Simulation summary

| crystal | symmetry | system | method | remark | result | observed |
|---|---|---|---|---|---|---|
| Sr4IrO6 (strontium iridium oxide) | R-3c, #167 | Cl_O center, 4.17% Cl | BLYP | - | calculated widest gap near the Fermi level 1.710 eV; calculated gap between filled and empty levels 0.000 eV | - |
| wolframite-type NiMoO4 | - | Rh_Mo center, 1 in 8 | DFT-PBEsol | not the ground state; doubtful: the moment doesn't fit the electron count, so bands are partly filled on this k-mesh | net spin moment of the cell 14.89 μB; largest spin moment on one atom 1.430 μB | - |
| Y5Ni2As | Fmmm | neutral As interstitial, 32-atom cell, from the pure elements | DFT (r2SCAN) | - | formation energy -1.96 eV | - |
| Lu-Ir-Sn compound LuIrSn | P-62m, #189 | (10-10) surface, 19.3 Å film | optB88-vdW | doubtful | density of states within about 0.2 eV of the Fermi level 0.639 states/eV per atom | - |
| LiFeHf2O6 (lithium iron hafnium oxide) | R3, #146 | - | MACE-MPA-0 (machine-learned potential) | - | shear modulus (Hill average) 54.75 GPa; Young's modulus (Hill average) 143.3 GPa; elastic constant C11 231.3 GPa; elastic constant C12 100.9 GPa; elastic constant C13 68.43 GPa; elastic constant C33 196.1 GPa | - |
| Fe-Co-Pt-Ni compound Fe2CoPt2Ni3 | P4mm, #99 | Rh_Co center, 1 in 4 | DFT-PBEsol | - | lattice constant a 3.696 Å; lattice constant c 7.081 Å; mean distance from the doped site to its 12 nearest neighbours 2.614 Å; change in volume per atom 0.918 % | - |
| Mo-Ru-Ir-Al compound Mo5RuIrAl | Pmm2, #25 | neutral V_Ir center, 32-atom cell, from the pure elements | SCAN+rVV10 | doubtful: it includes the strain energy of another functional's geometry | formation energy 4.51 eV | - |
| Co2Ge3O8 | C2/m | (100) surface, 9.5 Å film | DFT (r2SCAN) | doubtful: the cells may be in different spin or electronic states, so their differences needn't come from the stated change | ionization potential 4.89 eV | - |
| Pt-Zn-Au compound Pt4Zn3Au | Fmm2, #42 | - | SG4 | - | formation energy -0.30 eV per atom | - |
| CuAuSn | F-43m | (110) surface, 6.4 Å film | r²SCAN+SOC | - | surface energy 0.85 J/m² | - |
| Hf3ZrN2 (hafnium zirconium nitride) | C2/m, #12 | C_N center (next to 4 Hf and 2 Zr), 1 in 12 | DFT (r2SCAN) | - | substitution energy 1.80 eV | - |
| InGa5P2As4 | Pmm2 | neutral Ga vacancy (site 4 of 5), 24-atom cell, from the pure elements | SG4 | doubtful: it includes the strain energy of another functional's geometry | formation energy 3.07 eV | - |
| Mn2AsSb | P-6m2, #187 | (11-20) surface, 7.5 Å film | HISS | doubtful: it includes the strain energy of another functional's geometry | surface energy 0.77 J/m² | - |
| Mg8Au3Bi2 | Cmmm | (010) surface, 7.3 Å film | WC | - | density of states within about 0.2 eV of the Fermi level 0.450 states/eV per atom | - |
| FeNi6 | R-3 | - | GAM | - | net magnetic moment 0.97 μB per atom | - |
| WMoSSe3 | P2/m, #10 | - | rVV10 | - | calculated widest gap near the Fermi level 0.734 eV; calculated gap between filled and empty levels 0.734 eV | - |
| CsTlIn2I4 | P2/m | Ba substituting for Cs, 1 in 4 | hybrid DFT (HSE06) | - | calculated gap between filled and empty levels 0.000 eV | - |
| SrInB2O6 | R-3 | Cd substituting for In, 1 in 4 | DFT-PBEsol | - | substitution energy 2.87 eV | - |
| Fe-Pt-Ga compound FePt3Ga | C2/c, #15 | (010) surface, 14.5 Å film | DFT (r2SCAN) | - | mean distance to the nearest neighbour 2.598 Å; distance between the film's outermost nuclei 13.01 Å; shortest distance between two atoms 2.544 Å | - |
| ilmenite-type MgGeO3 | - | Au_Mg center, 1 in 8 | vdW-DF-cx | - | net spin moment of the cell 1 μB; largest spin moment on one atom 0.484 μB | - |
| Sr6N2BiSb | Fm-3m, #225 | neutral V_Sr center, 30-atom cell, from the pure elements | DFT-PBEsol | doubtful | formation energy 3.43 eV | - |
| NiB | Cmcm | - | DFT (r2SCAN) | - | lattice constant a 2.917 Å; lattice constant b 7.310 Å; lattice constant c 2.964 Å | a = 2.925, b = 7.396, c = 2.966 Å (diffraction, on the paper's own axes) |
| orthorhombic MnCoGe | - | (001) surface, 3.5 Å film | DFT-PBEsol | - | net magnetic moment 1.48 μB per atom | - |
| Rh5Ge3 | Pbam | (100) surface, 8.1 Å film | DFT (r2SCAN) | - | calculated band gap 0.00 eV | bulk Rh5Ge3 (Pbam): band gap = 0 eV (a metal, no gap) |